r²SCAN+rVV10 predicts that AuPt₇Sb₁₆ in P-1, No. 2 has a mean atomic volume of 22.9 A^3/atom.

r²SCAN predicts that Hf₃In₂N₄ in P-3m1, No. 164 has a mean atomic volume of 16.6 A^3/atom.

r²SCAN predicts that Mo₂Ca₃O₇ in Cmc2₁, No. 36 has a mean atomic volume of 12.6 A^3/atom.

r²SCAN gives Pr₂Pb₂O₇ in Fd-3m, No. 227 a mean atomic volume of 14.9 A^3/atom.

r²SCAN+U gives Ti₁₁ScCuO₂₄ in P-1, No. 2 a mean atomic volume of 11.5 A^3/atom.

r²SCAN+U gives VNi₇La₁₆O₂₄F₁₆ in P1, No. 1 a mean atomic volume of 13.6 A^3/atom.

Experimentally, TaGe2 (P6222) has a volume of 15.79 Å³/atom (diffraction). HSE06 gives C40 tantalum digermanide a mean atomic volume of 16.0 A^3/atom.

r²SCAN predicts that CoNi3Ga4 in Im-3m has a mean atomic volume of 11.9 A^3/atom.

Experimentally, MgV2O6 (C2/m) has a volume of 11.28 Å³/atom (diffraction). r²SCAN gives MgV2O6 in P-31m a mean atomic volume of 10.1 A^3/atom.

r²SCAN predicts that CsRa3TaO6 in R-3c has a mean atomic volume of 19.8 A^3/atom.

Experimentally, MnTa2O6 (Pbcn) has a volume of 11.71 Å³/atom (diffraction). PBE0 predicts that MnTa2O6 in P42/mnm has a mean atomic volume of 11.8 A^3/atom.

r²SCAN predicts that Ni₄As₃P₂ in P-6m2, No. 187 has a mean atomic volume of 14.3 A^3/atom.

r²SCAN gives Bi₂Sn₁₂CdPtIr₁₁Ni in P3m1, No. 156 a mean atomic volume of 20.3 A^3/atom.

r²SCAN gives double perovskite NbCoSr₂O₆ in Fm-3m, No. 225 a mean atomic volume of 11.7 A^3/atom.

Experimentally, Ni2HfGa (Fm-3m) has a volume of 13.81 Å³/atom (diffraction). r²SCAN predicts that Ni2HfGa in Fm-3m has a mean atomic volume of 13.6 A^3/atom.

r²SCAN predicts that Ga₅Cd₂Cu₄Na in P4/mbm, No. 127 has a mean atomic volume of 16.1 A^3/atom.